compound	space group	case	functional	remark	result	measured
YIr2Al3	P6/mmm	-	r2SCAN meta-GGA	-	volume 17 Å³ per atom	-
diindium pentatelluride	I4/m	(001) in-plane biaxial strain of -4.5%, no out-of-plane cell relaxation	r2SCAN meta-GGA	-	energy relative to the unstrained cell 21.32 meV/atom; mean in-plane stress, positive in tension -2.543 GPa	-
PtCa$_2$Se	R$\bar{3}$m	-	DFT (PBEsol)	-	bulk modulus 55 GPa	-
CoB	Pnma	-1.5% biaxial strain in the (010) plane	r2SCAN meta-GGA	-	volume 7 Å³ per atom	unstrained CoB (Pnma): volume = 7.86 Å³/atom (diffraction)
L12 Rh$_3$Ta	Pm$\bar{3}$m	uniaxially strained by +2.4% along [001], zero transverse strain	PET-OMAD-S (machine-learned potential)	-	lowest optical phonon at the zone centre (negative if imaginary) 116.7 cm⁻¹	-
SnAlBaH	P3m1	-	mTASK	-	hole mass (harmonic mean over directions) 0.191 m_e	-
In$_2$Hf	P4/mmm	-	rVV10	-	formation energy -0.1 eV per atom	-
Rh$_5$CoNb$_2$	I4/mmm	-	HSE06 hybrid DFT	-	volume 14 Å³ per atom	-
InCu$_2$Sb$_2$	P$\bar{3}$m1	-	PET-OMat-S (machine-learned potential)	doubtful: it relaxed to a cell whose proportions differ from the given one's by over 8%	lowest optical phonon at the zone centre (negative if imaginary) 58.18 cm⁻¹	-
MoV	Cmmm	-	r2SCAN meta-GGA	-	calculated band gap 0.0 eV	-
scheelite-type calcium molybdate	-	ε$_{biax}$ = +0.5% in the (110) plane	MGGAC	-	calculated smallest direct gap 4.140 eV	unstrained CaMoO4 (tetragonal scheelite, I41/a): band gap = 3.79 eV (powder, UV-vis diffuse reflectance)
CaN$_2$Cl$_2$	C2/m	-	rVV10	doubtful: two programs disagree under rVV10	electron effective mass 1.77 electron masses	-